| Crystal | Symmetry | System | expt. | Functional | Remark | Result |
|---|---|---|---|---|---|---|
| Ti2Ru4PtAl3 | R3m | neutral Al-on-Ti antisite (next to 6 Al, 1 Pt and 7 Ru), 30-atom cell, from the pure elements | - | PET-OMAD-S (machine-learned potential) | - | E$_f$ 0.47 eV |
| Ti$_4$C$_3$Ge | P6$_3$/mmc | substitutional Hf on the Ti site (HfTi) (6-fold site), 3.12% Hf-doped | - | OFR2 | - | DOS within ~0.4 eV of E$_F$ 0.281 states/eV per atom |
| Mg$_2$Rh$_5$GaB$_2$ | P4/mbm | - | - | LDA (VWN) | - | DOS within ~0.4 eV of E$_F$ 0.290 states/eV per atom |
| Ti2TaMo3 | - | (110) film, about 9 Å thick, with Zr for the outermost Ti | - | HSE06 hybrid DFT | - | DOS within ~0.2 eV of E$_F$ 0.668 states/eV per atom |
| Zr$_3$GaO | Cmcm | - | - | r2SCAN meta-GGA | - | DOS within ~0.2 eV of E$_F$ 0.471 states/eV per atom |
| ordered Sc$_2$Si$_{1.5}$Ge$_{0.5}$O$_7$ | P1 | - | - | SevenNet-0 (machine-learned potential) | - | highest zone-center phonon frequency of the computed cell 1138 cm⁻¹; formation energy referenced to the P21/c phases of Sc$_2$Si$_2$O$_7$ and Sc$_2$Ge$_2$O$_7$ 3.674 meV per atom |
| TiNi$_3$Si$_8$ | R-3m | substitutional Pd on the Ni site (PdNi) (site 2 of 2), sublattice concentration 1/12 | - | DFT-LDA | - | DOS within ~0.4 eV of E$_F$ 0.405 states/eV per atom |
| CaPd$_4$P$_2$ | P4$_2$/mnm | substitutional La on the Ca site (LaCa), 25% La-doped | - | optB86b-vdW | - | DOS within ~0.4 eV of E$_F$ 0.541 states/eV per atom |
| Ti$_3$Ta$_2$Ru$_4$Co | P4mm | (110) slab, 4.3 Å thick film | - | DFT-LDA | doubtful: it includes the strain energy of another functional's geometry | γ$_{surf}$ 2.65 J/m^2 |
| ZrOsAs | P-62m | (10-10) slab, 17.0 Å thick film | - | DFT (PBEsol) | - | electron work function 3.78 eV |
| LaCe$_2$Fe$_3$Ge$_9$ | Fmm2 | - | - | DFT-LDA | doubtful: the average over energy may be far from the value at the Fermi level itself, and can even change the other way | DOS within ~0.4 eV of E$_F$ 1.306 states/eV per atom |
| Pd$_8$Al | I4/mmm | (001) slab, 7.7 Å thick film | - | r2SCAN meta-GGA | - | electron work function 4.95 eV |
| LiLa$_2$FeO$_6$ | R-3 | substitutional Bi on the Li site (BiLi), sublattice concentration 1/4 | - | r2SCAN+rVV10 | not the ground state | energy of substitution 3.58 eV |
| nickel | Fm-3m | - | volume 10.94 Å³/atom (293 K, diffraction) | r2SCAN meta-GGA | - | volume per atom 10.5 Å3/atom |
| Ta3W4Mo2 | P-3m1 | neutral Mo vacancy, 36-atom cell, from the pure elements | - | r2SCAN meta-GGA | - | E$_f$ 5.32 eV |
| BeZnCd2SeTe3 | Cm | - | - | SG4 | - | reciprocal of the direction-averaged inverse hole effective mass 0.235 mₑ; formation energy referenced to the Cm phases of BeZn$_3$SeTe$_3$ and BeCd$_3$SeTe$_3$ 6.735 meV per atom |
| Zr$_2$Ta$_3$C$_5$ | R-3m | - | - | DFT (PBEsol) | - | DOS within ~0.4 eV of E$_F$ 0.281 states/eV per atom; G$_{VRH}$ 211.6 GPa; polycrystalline Young's modulus (Hill) 513.9 GPa; C$_{11}$ 568.4 GPa; C$_{12}$ 148.7 GPa; C$_{13}$ 180.6 GPa |
| ordered CaPb$_2$Te$_{1.5}$Se$_{1.5}$ | Pmmm | - | - | DFT (PBEsol) | - | volume per atom 30.4 Å3/atom |
| BaSnS$_3$ | C2/m | - | - | HSE06 hybrid DFT | - | mean separation ⟨d⟩ between tin and its 4 closest neighbors 2.398 Å |
| MgHg3SeTe3 | R3m | As substituting for Te (next to 1 Hg and 3 Mg), 1 in 12 | - | r2SCAN meta-GGA | - | a-axis lattice constant 4.527 Å; c 44.54 Å; average bond length at the dopant site (4 nearest neighbors) 2.548 Å; ΔV/V (per-atom volumes) -1.845 % |
| NbPd8 | I4/mmm | (100) surface, 16.5 Å film | - | r2SCAN meta-GGA | - | γ$_{surf}$ 1.94 J/m^2 |
| indium monoselenide | - | 2D sheet | - | DFT (PBEsol) | - | conduction-band effective mass 0.17 mₑ |
| LaZrSbO6 | P312 | (11-20) surface, 10.8 Å film | - | DFT (PBEsol) | - | valence band maximum below the vacuum level 6.79 eV |
| Co3Cu2Al8 | Cmmm | (110) surface, 19.6 Å film | - | r2SCAN+rVV10 | - | DOS within ~0.2 eV of E$_F$ 0.355 states/eV per atom |
| Co$_2$S$_{25}$ | P1 | middle dopant pair | - | HSE06 hybrid DFT | doubtful: it includes the strain energy of another functional's geometry | defect–defect interaction energy (negative if attractive) -0.670 eV |
| Zr2VFe3 | P63/mmc | (10-10) surface, 13.0 Å film | - | MACE-MPA-0 (machine-learned potential) | - | γ$_{surf}$ 2.35 J/m^2 |
| Cs$_3$IrH$_6$ | Fm-3m | - | - | TM | doubtful: it includes the strain energy of another functional's geometry | ΔE$_f$ -0.37 eV atom⁻¹ |
| Sc2RuNi | Fm-3m | (110) surface, 6.7 Å film | - | HISS | - | calculated energy band gap 0.00 eV |
| YCoGe | P4/nmm | neutral Y vacancy (VY), 24-atom host supercell, chemical potentials taken from the elemental phases | - | SevenNet-l3i5 (machine-learned potential) | - | E$_f$ 2.67 eV |
| TaW$_3$S$_7$Te | P3m1 | - | - | HSE12 | - | DOS within ~0.4 eV of E$_F$ 0.161 states/eV per atom |
| Y3ScIn2N6 | Pmmm | - | - | SevenNet-l3i5 (machine-learned potential) | - | volume per atom 13.8 Å3/atom |
| Heusler ScAu$_2$Al | - | (110) slab, 11.5 Å thick film | - | r2SCAN meta-GGA | - | electron work function 4.03 eV |